Computed values

monoclinic SnGe2SiO8 (space group C2) | MACE-MPA-0 (machine-learned potential) | volume: 17 A^3/atom
Zn4InGaO7 (space group P63/mmc), +1.2% biaxial strain in the (0001) plane | MACE-MPA-0 (machine-learned potential) | volume: 13 A^3/atom
tetragonal Nb2Cr2CN (space group P4mm), -2.25% biaxial strain in the (001) plane | DFT-LDA | volume: 11 A^3/atom
hexagonal Zn5C2Te (space group P-62m), -3% biaxial strain in the (0001) plane | PBE+D3 | volume: 16 A^3/atom
monoclinic Hf2Ti5N7 (space group C2/m), C2/m order with 43% unlike pairs | DFT (PBE) | volume: 10 A^3/atom
trigonal B2NP (space group P-3m1), at 3 GPa | r2SCAN+rVV10 | volume: 10 A^3/atom
α-PbO2 (space group Pbcn) | DFT (PBEsol) | volume: 14 A^3/atom; vs experiment: volume 13.49 Å³/atom (diffraction)
PbZn3Se2Te2 (space group Cm) | MACE-MPA-0 (machine-learned potential) | volume: 30 A^3/atom
MgCdZn2O4 (space group P3m1), P3m1 order with 20% unlike pairs | DFT-LDA | volume: 13 A^3/atom
Pd6GeSi2 (space group P-6) | SCAN | volume: 14 A^3/atom
trigonal MgGeN2 (space group P3m1), at 2 GPa | PET-OMat-S (machine-learned potential) | volume: 12 A^3/atom
wurtzite AlN (space group P63mc) | PBE+D2 | volume: 11 A^3/atom; vs experiment: volume 10.43 Å³/atom (diffraction)
SiO2 (space group P6222), +4.5% uniaxial strain along [1-100] | CHGNet 0.3.0 (machine-learned potential) | volume: 14 A^3/atom; vs experiment: unstrained SiO2 (P6222): volume 13.23 Å³/atom (diffraction)
rhombohedral NiFe (space group R-3m) | PET-OMat-S (machine-learned potential) | volume: 11 A^3/atom; vs experiment: NiFe (P4/mmm): volume 11.49 Å³/atom (diffraction)
hexagonal Y2LuScO6 (space group P-6m2) | SCAN | volume: 14 A^3/atom
tetragonal ZrO2 (space group P4_2/nmc) | SevenNet-0 (machine-learned potential) | volume: 12 A^3/atom; vs experiment: volume 11.13 Å³/atom (diffraction)